Simulation summary

Formula & Space group & Case & observed & Functional & Calculated bandgap [eV] \\
\hline
RhAlI6 & C2 & - & - & DD-RSH-CAM & 2.78 \\
Ag2Cu3Al2 & C2/m, monoclinic & -3% strain along [001], no Poisson relaxation & - & r2SCAN-L & 0.00 \\
Pd2AuAl3 & P4/mmm, tetragonal & - & - & vdW-DF-C09 & 0.00 \\
Ti2Ag & I4/mmm, tetragonal & under uniaxial strain of +2% in the [100] direction & - & GAM & 0.00 \\
SrAs2O6 & P-31m, trigonal & - & - & PBEsol+D3(BJ) & 3.55 \\
HfCuSn & P-6m2, hexagonal & - & - & HSE06 hybrid DFT & 0.00 \\
delafossite AgAlO2 & R-3m & +1.6% biaxial strain in the (0001) plane & unstrained AgAlO2 (3-layer polytype, R-3m): band gap 3.2 eV (powder, diffuse reflectance) & r2SCAN meta-GGA & 1.89 \\
Zn2GaPN4 & I-4, tetragonal & - & - & r2SCAN+rVV10 & 2.90 \\
AlBN2 & Pm, monoclinic & (100)-plane biaxial strain: -0.75% & - & HSEsol & 2.57 \\
W3TaGeSi7 & P4mm & - & - & DFT (PBEsol) & 0.00 \\
CsRbAuF6 & Cm, monoclinic & (010)-plane biaxial strain: +1% & - & HSE06 hybrid DFT & 0.00 \\
Sc3WO & Pm-3m, cubic & - & - & N12-SX & 0.00 \\
Na3AuC4N4 & R3c & - & - & r2SCAN0 & 6.55 \\
CdZnGeSe4 & I-4, tetragonal & under uniaxial strain of +1.2% in the [100] direction & - & DD-RSH-CAM & 2.13 \\
beta-SrGeP2O8 & - & - & - & LDA+U & 4.28 \\
WMo2Se2Te4 & P-6m2, hexagonal & (0001)-plane biaxial strain: -4.5% & - & r2SCAN+rVV10 & 0.47 \\
gamma-Si3N4 & - & under uniaxial strain of +1.6% in the [001] direction & unstrained Si3N4 (cubic spinel, Fd-3m): band gap 4.8 eV (powder, soft X-ray absorption and emission spectroscopy) & M06 & 5.61 \\
glaserite-type K3LuV2O8 & - & - & - & HSE06 hybrid DFT & 5.00 \\
TiMoIr3Co3 & P-4m2, tetragonal & - & - & r2SCAN+rVV10 & 0.00 \\
WMo2STe5 & Cm, monoclinic & - & - & DD-r2SCANH & 1.20 \\
TiSeTe & P-3m1 & - & - & HSEsol & 0.00 \\
HfTa2WO10 & P4 & on the lattice of HfV2WO10 & - & r2SCAN0 & 4.26 \\
Nb4N5 & I4/m & +1.5% uniaxial strain along [100] & - & v2-sregTM & 0.00 \\
In2Ga2Al3Sb7 & R3m, rhombohedral & - & - & AM05 & 0.00 \\